Crystal & Symmetry & System & Method & Remark & net spin moment [μB per atom] & expt. \\
\hline
NdFeNi4 & P-6m2, #187 & external pressure of 12 GPa & PBEsol & - & 0.57 & NdFeNi4 (alloy, P6/mmm) at ambient pressure: saturation moment per atom 1.217 μB (4.2 K, magnetization) \\
Cs3CoBr5 & I4/mcm, #140 & +2% equibiaxial strain in (001), other strain components zero & LDA & - & 0.33 & - \\
FeSe & Cmme & +1.2% biaxial strain in the (001) plane & LAK & - & 0.00 & - \\
VNbS4 & - & isolated sheet & HSE06 & - & 0.33 & - \\
calcite-type MnCO3 & - & -3% equibiaxial strain in (0001), other strain components zero & PBE & - & 0.00 & - \\
WMoCo6 & P-6m2 & +0.5% biaxial strain in the (0001) plane & RPBE & - & 0.19 & - \\
GdYbAl2O6 & P-3m1 & - & HSE06 & 4f moments left out & 0.70 & - \\
LaFeO3 & Pm-3m & - & PBE & - & 0.60 & LaFeO3 (orthorhombic perovskite, Pnma): saturation moment per atom 0.0088 μB (single crystal, in a saturating field, weak ferromagnetic moment of canted antiferromagnet) \\
MnCoSi & P63/mmc & - & optB86b-vdW & - & 0.82 & - \\
PdNi3 & Cmmm & - & r2SCAN & - & 0.66 & Ni0.75Pd0.25 (alloy, Fm-3m): saturation moment per atom 0.59 μB \\
CoRh2 & Fm-3m, #225 & - & PBEsol & - & 1.04 & - \\
FeMoSi2 & P21 & - & LDA & - & 0.13 & - \\
WTiV2O8 & Cmmm, #65 & - & LDA & - & 0.24 & - \\
RbFeVF6 & Imma, #74 & - & PBE+U & - & 0.00 & - \\
SrFeOTe & Cmcm & - & PBE+U & - & 0.99 & - \\
CoNi2Pd & P3m1, #156 & using the CoNi2Cu cell parameters & r2SCAN & - & 0.91 & - \\
IrCoNiAl3 & P3m1, #156 & - & PBE & - & 0.15 & - \\
FeCoPtNi & Pmmm, #47 & - & PBE & - & 1.40 & Fe0.25Co0.25Ni0.25Pt0.25 (alloy, Fm-3m): saturation moment per atom 1.456 μB (50 K, isothermal magnetization curve) \\
MnFePt2 & P4/mmm, #123 & using the MnFeNi2 cell parameters & PBEsol & - & 1.21 & - \\
Sn2VS4Se2 & - & isolated sheet & r2SCAN & - & 0.11 & - \\
CuTaCo2 & P4/mmm & - & revPBE & - & 0.05 & - \\
B2 CoAl & Pm-3m, #221 & using the CoGa cell parameters & r2SCAN & - & 0.06 & - \\
VWN2 & P4/mmm, #123 & - & r²SCAN+rVV10 & - & 0.35 & - \\
CuFeVO4 & C222_1, #20 & - & PBE+U & - & 0.00 & - \\
K2Co4Zn2O7 & P4_2/mnm, #136 & - & r2SCAN & - & 0.00 & - \\
Fe5CoPtNi & P4/mmm, #123 & +1.6% [010] uniaxial strain, lateral dimensions fixed & PBEsol & - & 1.94 & - \\
MoNbTi2O8 & C2/m, #12 & (010) biaxial strain, ε = -3% & PBEsol & - & 0.19 & - \\
TiCu & P4/mmm, #123 & - & LDA & - & 0.21 & - \\
NiCr3O7 & R-3, #148 & - & r2SCAN & - & 0.73 & - \\
RuCo & Pm, #6 & (001) biaxial strain, ε = +1.5% & LDA & - & 0.36 & - \\
Mn4Bi3As & P-6m2, #187 & using the Mn4Sb3As cell parameters & LDA & - & 1.65 & - \\
NbWV2S8 & P-6m2, #187 & alternating spin-up and spin-down (0001) planes & PBE+D3(BJ) & - & 0.00 & - \\